Computed values

Q: What does LDA give for monoclinic Pb<sub>2</sub>SiC (Cm)?
A: The V/N is 20 Å³/atom.

Q: What does revPBE give for monoclinic manganese cobalt arsenide (MnCoAs<sub>4</sub>) (P2/m) (+2% biaxial strain parallel to (001))?
A: The DOS near E<sub>F</sub> (about ±0.2 eV) is 0.437 states/eV per atom, the spin polarisation near the Fermi level is -65.70 % and the maximum site-projected spin moment is 0.712 μB.

Task: estimate the WC result for HfTiSi2 (Pmc21).
Answer: DOS near E<sub>F</sub> (about ±0.2 eV) 0.271 states/eV per atom

Q: What does PBE give for hexagonal niobium iron germanide (NbFe<sub>6</sub>Ge<sub>6</sub>) (P6/mmm)?
A: The DOS near E<sub>F</sub> (about ±0.4 eV) is 0.939 states/eV per atom, the spin polarisation near the Fermi level is -34.36 % and the maximum site-projected spin moment is 1.472 μB.
As measured, it has an ordered moment of 2.05 μB (for Fe, 2 K, powder neutron diffraction).

Task: estimate the PBE+D3(BJ) result for cubic tin nitride (Sn<sub>3</sub>N<sub>4</sub>) (Fd-3m) (pressure: 20 GPa) (remark: doubtful: it includes the strain energy of another functional's geometry).
Answer: enthalpy with the P63/m phase taken as zero -525.2 meV/atom

Task: estimate the GFN1-xTB (tight binding) result for wurtzite AlP (P63mc).
Answer: V/N 22 Å³/atom

Task: estimate the SevenNet-0 (machine-learned potential) result for cubic Ti<sub>2</sub>C (-2% biaxial strain parallel to (001)).
Answer: V/N 13 Å³/atom

Task: estimate the r2SCAN result for full-Heusler SnTiRu<sub>2</sub>.
Answer: incompressibility 228 GPa